DFT results

GaCu3S4 [P222_1, orthorhombic]; r2SCAN meta-GGA; net magnetic moment 0.00 μB per atom
Y5N3F4 [I4/mmm, tetragonal]; r²SCAN+D4, from the optical spectrum; plasma energy of the free electrons 3.68 eV
InRh2Y [Fm-3m, cubic]; r2SCAN meta-GGA; bulk modulus 142 GPa
SnGeTeSe [Pmn21], temperature: 300; Boltzmann equation in r²SCAN+rVV10; mean lattice thermal conductivity at 300 K by the Boltzmann equation in r2SCAN 2.40 W/(m K); lattice thermal conductivity in its worst direction at 300 K by the Boltzmann equation in r2SCAN 0.77 W/(m K); ratio of the best direction's lattice thermal conductivity to the worst's at 300 K by the Boltzmann equation in r2SCAN 5.76; mean width of the phonons, as a share of their frequency, at 300 K by the Boltzmann equation in r2SCAN 1.27 %; share of the lattice thermal conductivity that is tunnelling between modes at 300 K by the Boltzmann equation in r2SCAN 2.60 %
Zr2V3Al [P63/mmc], (11-20) surface; r2SCAN meta-GGA; surface energy 1.89 J/m²
(001) TcMoSc5C7 surface [Amm2, orthorhombic]; GGA-PBEsol; surface energy 2.09 J/m²
SiS2 [P42/nmc]; HSE06 hybrid DFT; calculated band gap 3.01 eV
(100) InAgGeSe4 surface [I-4, tetragonal]; r²SCAN+rVV10; surface energy 0.71 J/m²
(0001) Ta3GdO6 surface [P6_322, hexagonal]; r2SCAN meta-GGA; surface energy 1.56 J/m²
Ti2FeNiSb2 [I-42d]; LAK; calculated band gap 0.13 eV
lithium yttrium fluoride [I4_1/a, tetragonal], temperature: 300; r2SCAN meta-GGA; lattice thermal conductivity along c at 300 K by the Boltzmann equation in r2SCAN 6.78 W/(m K) [expt.: thermal conductivity 7.2 W/(m K) (along c, 300 K)]
PrCu2Ga3 [P6/mmm]; r2SCAN meta-GGA; bulk modulus 99 GPa